{"compound": "GeSn3S7Te", "space_group": "#156", "method": "rev-vdW-DF2", "mean atomic volume [Å^3/atom]": 23.1}
{"compound": "Ag4Al", "space_group": "R-3m", "method": "r2SCAN meta-GGA", "mean atomic volume [Å^3/atom]": 16.9}
{"compound": "Mo3V2", "space_group": "P4/mmm", "system": "on the lattice of Mo3Cr2", "method": "DFT (PBEsol)", "near-Fermi-level density of states (DOS, window half-width ≈ 0.2 eV) [states/eV per atom]": 0.626}
{"compound": "ThBi", "space_group": "#221", "method": "HSE06 hybrid DFT", "stiffness matrix element C44 [GPa]": 31.39, "VRH Poisson's ratio": 0.337, "longitudinal wave speed cL in a polycrystal [km/s]": 3.143, "transverse sound velocity vt of the polycrystalline aggregate [km/s]": 1.560, "Debye temperature from elastic constants [K]": 167.4}
{"compound": "B2 VRu", "space_group": "Pm-3m", "system": "started as CsCl type", "method": "MS2", "remark": "doubtful: it includes the strain energy of another functional's geometry", "formation energy from the elements [eV atom⁻¹]": -0.26}
{"compound": "CaInSn", "space_group": "#194", "system": "at 1.5 gigapascals", "method": "HISS", "near-Fermi-level density of states (DOS, window half-width ≈ 0.2 eV) [states/eV per atom]": 0.243}
{"compound": "RhGa2", "space_group": "#123", "method": "RPA@PBEsol", "remark": "doubtful: it includes the strain energy of another functional's geometry", "formation energy from the elements [eV atom⁻¹]": -0.46}
{"compound": "Nb3VCr2Co2", "space_group": "Cmmm", "method": "PET-OMat-S (machine-learned potential)", "mean atomic volume [Å^3/atom]": 14.0}
{"compound": "Ga4Al4Sb5As3", "space_group": "#156", "system": "-2.25% equibiaxial strain in (11-20)", "method": "optPBE-vdW", "energy difference ΔE with respect to the unstrained lattice [meV per atom]": 9.751, "mean in-plane normal stress in the tension-positive convention [GPa]": -2.508}
{"compound": "BeZn3TeS3", "space_group": "#38", "method": "HSE06 hybrid DFT", "mean atomic volume [Å^3/atom]": 20.5}
{"compound": "ScHfZr2N4", "space_group": "#10", "method": "DFT (PBEsol)", "bulk modulus B [GPa]": 259}
{"compound": "Co4PdFe", "space_group": "#25", "method": "PBEsol+DMFT", "highest long-lived on-site d-electron moment in the paramagnetic (PM) phase [μ_B]": 2.290, "largest instantaneous d-electron local moment [μ_B]": 2.632}
{"compound": "W2Ru5Ni", "space_group": "#38", "system": "-2% equibiaxial strain in (001)", "method": "HSEsol", "near-Fermi-level density of states (DOS, window half-width ≈ 0.2 eV) [states/eV per atom]": 0.400}
{"compound": "Mg2CdZnTe4", "space_group": "#8", "method": "HSE06 hybrid DFT", "theoretical minimum vertical band gap [eV]": 2.371}
{"compound": "GaAl4AsSb4", "space_group": "#8", "method": "DFT (PBEsol)", "hole effective mass (harmonic mean over directions) [mₑ]": 0.158}
{"compound": "Cs3RbOI2", "space_group": "Immm", "system": "+2% biaxial strain in the (001) plane", "method": "DFT (PBEsol)", "energy difference ΔE with respect to the unstrained lattice [meV per atom]": 2.575, "mean in-plane normal stress in the tension-positive convention [GPa]": 0.464}
{"compound": "TiIrCoAl", "space_group": "F-43m", "method": "PBEsol+SOC", "near-Fermi-level density of states (DOS, window half-width ≈ 0.2 eV) [states/eV per atom]": 0.389, "highest spin magnetic moment among all atomic sites [μ_B]": 0.936, "maximum magnitude of the site-projected orbital moment [μ_B]": 0.013}
{"compound": "Ga9SnBi2", "space_group": "P4/mmm", "method": "PET-OMat-S (machine-learned potential)", "remark": "doubtful: it relaxed to a cell whose proportions differ from the given one's by over 8%; without LO-TO splitting", "highest phonon wavenumber at q = 0 (without LO–TO splitting) [cm⁻¹]": 113}
{"compound": "FeNi7B4", "space_group": "#35", "method": "DFT (PBEsol)", "longest Ni bond length in the first coordination shell [Å]": 2.679}
{"compound": "Cu2ZnGeS2Se2", "space_group": "#42", "method": "HSE06 hybrid DFT", "theoretical minimum vertical band gap [eV]": 1.170, "lab value": "Cu2ZnGeS2Se2 (alloy, I-4): band gap = 1.69 eV (film, external quantum efficiency edge)"}
{"compound": "CO2-III", "space_group": "#64", "method": "DD-RSH-CAM", "theoretical minimum vertical band gap [eV]": 12.80}
{"compound": "Ba2SrRuS6", "space_group": "#87", "system": "at 1.5 gigapascals", "method": "DFT (PBEsol)", "mean atomic volume [Å^3/atom]": 23.5}
{"compound": "Y2Ni4AlGe3", "space_group": "#115", "system": "+3% strain along the [100] axis, no transverse cell relaxation", "method": "HISS", "theoretical band gap [eV]": 0.00}
{"compound": "Ba2ZnBi2", "space_group": "Cmc21", "method": "r2SCAN meta-GGA", "remark": "doubtful: the gap is so narrow that the bands may be crossed or inverted", "theoretical minimum vertical band gap [eV]": 0.126}